{"formula": "C₆H₈N₂OS", "sg": "P2₁/c, no. 14", "xc": "HSE06", "computed minimum direct band gap [eV]": 4.41, "computed band gap including spin-orbit coupling [eV]": 4.41}
{"formula": "SrTiN₂", "sg": "P4/nmm, no. 129", "xc": "HSE06", "computed minimum direct band gap [eV]": 1.96, "computed band gap including spin-orbit coupling [eV]": 1.94, "experiment": "band gap 1.63 eV (polycrystal, optical absorption edge)"}
{"formula": "C₆H₁₁Cd₂Cl₅N₂O₃", "sg": "P1̄, no. 2", "xc": "HSE06", "computed minimum direct band gap [eV]": 5.57, "computed band gap including spin-orbit coupling [eV]": 5.56}
{"formula": "GeSiSe₃", "sg": "C2/m, no. 12", "xc": "GW (G0W0 from r2SCAN)", "computed minimum direct band gap [eV]": 1.94, "quasiparticle weight at the valence band maximum": 0.77, "Z_CBM": 0.79, "computed band gap including spin-orbit coupling [eV]": 1.92, "computed minimum vertical band gap in the presence of SOC [eV]": 1.94}
{"formula": "Cs₂AgU₂S₆", "sg": "C2/m, no. 12", "xc": "HSE06", "computed minimum direct band gap [eV]": 0.53}
{"formula": "LaZnFe₂O₆", "sg": "Pm, no. 6", "xc": "HSE06", "computed minimum direct band gap [eV]": 1.23}
{"formula": "RbInZrF6", "sg": "P-31c", "xc": "HSE06", "computed minimum direct band gap [eV]": 3.27, "computed band gap including spin-orbit coupling [eV]": 3.26}
{"formula": "C₉H₁₂F₉OP", "sg": "R3c, no. 161", "xc": "HSE06", "computed minimum direct band gap [eV]": 7.46, "computed band gap including spin-orbit coupling [eV]": 7.46}
{"formula": "PbTm₂Se₄", "sg": "Pnma, no. 62", "xc": "HSE06", "remark": "4f levels left out", "computed minimum direct band gap [eV]": 2.66}
{"formula": "Hf2N2S", "sg": "P-3m1", "xc": "HSE06", "computed minimum direct band gap [eV]": 2.99, "computed band gap including spin-orbit coupling [eV]": 1.76, "computed minimum vertical band gap in the presence of SOC [eV]": 3.00}
{"formula": "Na3Sc3TiS8", "sg": "R-3m", "xc": "HSE06", "computed minimum direct band gap [eV]": 1.99, "computed band gap including spin-orbit coupling [eV]": 1.96}
{"formula": "C₂₆H₂₆Br₂O₂P₂", "sg": "P1̄, no. 2", "xc": "HSE06", "computed minimum direct band gap [eV]": 4.29, "computed band gap including spin-orbit coupling [eV]": 4.22}
{"formula": "dysprosium orthovanadate", "sg": "I4₁/amd, no. 141", "xc": "GW (G0W0 from r2SCAN)", "remark": "4f levels left out", "computed minimum direct band gap [eV]": 5.21, "quasiparticle weight at the valence band maximum": 0.75, "Z_CBM": 0.76, "experiment": "band gap 3.65 eV (powder, diffuse reflectance)"}
{"formula": "SrHgNpI₆", "sg": "P312, no. 149", "xc": "HSE06", "computed minimum direct band gap [eV]": 0.70}
{"formula": "BaSO3", "sg": "P21/m", "xc": "r²SCAN", "computed minimum direct band gap [eV]": 4.86}
{"formula": "Tl₃PrSm₂Se₆", "sg": "C2/m, no. 12", "xc": "HSE06", "remark": "4f levels left out", "computed minimum direct band gap [eV]": 2.31, "computed band gap including spin-orbit coupling [eV]": 1.61, "computed minimum vertical band gap in the presence of SOC [eV]": 2.15}